First-principles data

crystal; space group; system; expt.; method; remark; result
Ag4NiSc5; P4/mmm; (110) surface plane, t_film = 9.3 Å; -; HSE06; doubtful: it includes the strain energy of another functional's geometry; surface energy σ 1.19 J m-2
MnTiSc2Si2; P-4m2; -; -; PBEsol; -; "DOS within ~0.4 eV of EF 0.841 states/eV per atom; spin polarisation of the electronic states near the Fermi level -4.47 %; largest local magnetic moment (spin contribution) 1.375 μ_B"
SnIn2AgSr; I4mm; (100) surface plane, t_film = 6.9 Å; -; WC; doubtful; work function Φ 3.81 eV
Al3In2N5; C2; (100) surface plane, t_film = 10.9 Å; -; HISS; -; CBM depth below vacuum 2.76 eV
SrCa5Mg4; P4/mmm; (110) surface, 11.1 Å film; -; PBEsol; -; work function Φ 3.04 eV
Bi2K2Rb3Cs; P3m1; neutral potassium antisite on the rubidium site (next to 4 Bi, 1 Cs, 3 K and 3 Rb), supercell of 32 atoms; -; PBEsol; -; DOS within ~0.4 eV of EF 0.808 states/eV per atom
Cu4Pd7Ti; P-3m1; (10-10) surface plane, t_film = 3.7 Å; -; r²SCAN; -; DOS within ~0.2 eV of EF 0.749 states/eV per atom
ceria (CeO2); Fm-3m; (111) surface, 12.5 Å film; CeO2 (Fm-3m): ionisation energy 7.7 eV (film, (111) face, photoelectron spectroscopy); HSE06; -; E_vac − E_VBM 7.23 eV
CoHgC4N4Se4; I-4; boron dopant on a carbon site, doped with 12.5% boron; -; PBEsol+SOC; -; "total spin moment ms of the cell 6.989 μ_B; largest local magnetic moment (spin contribution) 2.572 μ_B; largest magnitude of the atomic orbital moment μL 0.148 μ_B"
CsICl6; R-3m; (11-20) surface, 15.0 Å film; -; LDA; -; calculated lowest direct band-gap energy E_dir 1.651 eV
1T-PtS2; P-3m1; -; band gap 0.95 eV; r²SCAN+D3(BJ); -; calculated band gap Eg 0.75 eV
Pd2Ta; Immm; hafnium dopant on a tantalum site, 1/9 substitution; -; optB88-vdW; -; DOS within ~0.4 eV of EF 0.589 states/eV per atom
RbCs3Te2; P-4m2; antimony dopant on a tellurium site, 1/8 substitution; -; PBEsol; -; "total spin moment ms of the cell 1 μ_B; largest local magnetic moment (spin contribution) 0.651 μ_B"
V9Ir; C2/m; (100) surface, 6.0 Å film; -; PBEsol; -; work function Φ 3.99 eV
Cr2Ti2C3N; R-3m; neutral titanium antisite on the chromium site, supercell of 32 atoms; -; r²SCAN; -; "mean radial shift ⟨Δr⟩ of the defect's first neighbours (negative if inward) 0.049 angstrom; maximum host-atom displacement 0.143 angstrom"
Ta3CN2; P-6m2; silicon dopant on a carbon site, 1/8 substitution; -; LDA; -; DOS within ~0.4 eV of EF 0.431 states/eV per atom